DFT results

Compound  Space group  System  Method  Remark  Atomic volume [Å³/atom]  measured
HgInTeI  P3m1  biaxially strained by -0.8% in the (0001) plane  DFT-LDA  -  34  -
MgCdHg2Se4  P3m1  P3m1 order with 40% unlike pairs  PET-OMat-S (machine-learned potential)  -  30  -
CsYbF3  Pm-3m  -  SevenNet-l3i5 (machine-learned potential)  -  18  -
ordered Ge$_{0.8}$Sn$_{0.2}$S$_{0.4}$Se$_{0.6}$  R$\bar{3}$m  -  PET-OMat-S (machine-learned potential)  -  23  -
Ti$_{2}$TaNi  P4/mmm  -  MACE-MPA-0 (machine-learned potential)  doubtful: it relaxed to a cell whose proportions differ from the given one's by over 8%  16  -
InGa$_{2}$Sb$_{3}$N$_{6}$  Amm2  -  GGA-PBEsol  -  15  -
MoNi2Si2  I4/mmm  -  WC  -  12  -
TiNi$_{4}$Al$_{5}$  P4/mmm  biaxially strained by +1% in the (001) plane  SevenNet-0 (machine-learned potential)  -  13  -
SnCdS$_{2}$  P$\bar{3}$m1  -  B1WC  -  22  -
Mg$_{3}$PN$_{3}$  P6$_{3}$/mmc  -  GGA-PBEsol  -  13  -
KMgBiI6  P312  +0.5% biaxial strain in the (0001) plane  r²SCAN+rVV10  -  43  -
Ir3Co4Ru  Cm  -  GGA-PBEsol  -  12  -
stannite Cu2CdSnSe4  I-42m  -  PET-MAD-S 1.6 (machine-learned potential)  -  25  volume 24.26 Å³/atom (diffraction)
Ti3VN4  Cmmm  -1.5% biaxial strain in the (001) plane  GGA-PBEsol  -  9  -
AuNi$_{2}$InSn$_{4}$  P$\bar{3}$m1  -  HSE  -  21  -
Pd$_{7}$Ge$_{4}$  Imm2  -  GGA-PBEsol  -  15  -
AgAuSiSSe$_{2}$  P2$_{1}$  -  PET-MAD-S 1.6+D3(BJ) (machine-learned potential)  doubtful: it relaxed to a cell whose proportions differ from the given one's by over 8%  24  -
Ge$_{3}$NbO$_{8}$  Cmmm  -  GGA-PBEsol  -  10  -
Ba$_{2}$PbScTi$_{2}$O$_{9}$  P$\bar{3}$m1  -  DFT-LDA  -  13  -
Pt8Cu  I4/mmm  -  r²SCAN+SOC  -  15  -
LiO$_{2}$Cl  Cmcm  -  DFT-LDA  doubtful: it relaxed to a cell whose proportions differ from the given one's by over 8%  12  LiO2Cl (P42/ncm): volume 14.35 Å³/atom (293 K, diffraction)
CdCoAl4O8  F-43m  -  r²SCAN+rVV10  -  10  -
K2UO4  I4/mmm  +3% biaxial strain in the (100) plane  r²SCAN+rVV10+SOC  -  18  unstrained K2UO4 (I4/mmm): volume 17.62 Å³/atom (diffraction)
Mg2Mn2S3Se  R3m  -  GGA-PBEsol  not the ground state  23  -
RbSeO$_{2}$F  P2$_{1}$/m  biaxially strained by -1.6% in the (001) plane  GGA-PBEsol  -  20  -
YbPdAs  P$\bar{6}$2m  at 4 GPa  r²SCAN  doubtful: the pseudopotential, basis or grid may have caused an error  18  -
AuAgSn$_{4}$  R$\bar{3}$m  -  GGA-PBEsol  -  25  -
MnPdSeS3  Cm  -  r²SCAN+rVV10  -  19  -
Bi3AsS3  P21/m  -  SOGGA  -  26  -
K$_{3}$ScF$_{6}$  I4/m  -  HSE  -  18  -
SnHg$_{4}$SeTe$_{4}$  Imm2  -  HSE  -  36  -
silica  P2$_{1}$2$_{1}$2$_{1}$  -  Tersoff (force field)  -  15  volume 15.57 Å³/atom (diffraction)